Simulation summary

When CoAlSi (space group F-43m) is calculated with DFT (PBE), the ΔHf is -0.41 eV atom⁻¹. When Li2ZnGeTe4 (space group I-4) is calculated with r2SCAN+rVV10, the ΔHf is -0.59 eV atom⁻¹. We ran DFT (r2SCAN) on Sc2WAlC2 (space group P6_3/mmc) and found that its ΔHf is -0.51 eV atom⁻¹. We ran r2SCAN+rVV10 on NaLi2Sb (space group Fm-3m) and found that its ΔHf is -0.69 eV atom⁻¹. When K4AgSnBi2 (space group Pma2) is calculated with r2SCAN+rVV10, the ΔHf is -0.37 eV atom⁻¹. We ran DFT (r2SCAN) on PbInCl3 (space group R3c) and found that its ΔHf is -1.19 eV atom⁻¹. We ran DFT (r2SCAN) on Ba2O(O2) (space group P4mm) and found that its ΔHf is -2.34 eV atom⁻¹. We ran DFT (r2SCAN) on NaCaP (space group Amm2) and found that its ΔHf is -0.96 eV atom⁻¹. We ran DFT (r2SCAN) on NaZnScSe3 (space group R3m) and found that its ΔHf is -1.49 eV atom⁻¹. When Zn2Al2O5 (space group P2_1) is calculated with DFT (r2SCAN), the ΔHf is -2.51 eV atom⁻¹. When ZrGaAl2 (space group I4/mmm) is calculated with DFT (r2SCAN), the ΔHf is -0.54 eV atom⁻¹. We ran DFT (r2SCAN) on YZrS (space group P4/nmm) and found that its ΔHf is -1.46 eV atom⁻¹. When Li3NbO4 (space group P-43m) is calculated with DFT (r2SCAN), the ΔHf is -2.58 eV atom⁻¹. We ran r2SCAN+U on Li3MnOF3 (space group Pmmn) and found that its ΔHf is -2.81 eV atom⁻¹. We ran DFT (PBE) on D022 VAl3 and found that its ΔHf is -0.28 eV atom⁻¹. Experiment gives it a formation enthalpy of -111 kJ/mol (at 298 K, by calorimetry). We ran DFT (r2SCAN) on Li2CaSi3 (space group P2/c) and found that its ΔHf is -0.30 eV atom⁻¹. When ordered Ba0.25Sr0.75 (space group Pm-3m) is calculated with DFT (PBEsol), the ΔHf is 0.01 eV atom⁻¹. When YRh2Zn3 (space group Cmm2) (NM calculation) is calculated with DFT (r2SCAN), the ΔHf is -0.57 eV atom⁻¹. When NaInGe2O6 (space group C2/c) is calculated with hybrid DFT (HSE06), the ΔHf is -1.78 eV atom⁻¹. When InCl3 (space group P63/mcm) is calculated with r2SCAN+rVV10, the ΔHf is -1.39 eV atom⁻¹. When InCl3 (C2/m) is measured, the formation enthalpy is -128.4 kcal/mol (298 K). When AlPaTiO6 (space group P312) is calculated with DFT (r2SCAN), the ΔHf is -3.51 eV atom⁻¹. When La2SbN (space group P4/nmm) is calculated with r2SCAN+rVV10, the ΔHf is -1.61 eV atom⁻¹. We ran hybrid DFT (HSE06) on RbH2PO4 (space group P1) and found that its ΔHf is -1.88 eV atom⁻¹. In the lab, RbH2PO4 (I-42d) shows a formation enthalpy of -1569.7 kJ/mol (298 K). We ran r2SCAN+rVV10 on Zr7O9F10 (space group Pbam) and found that its ΔHf is -3.81 eV atom⁻¹.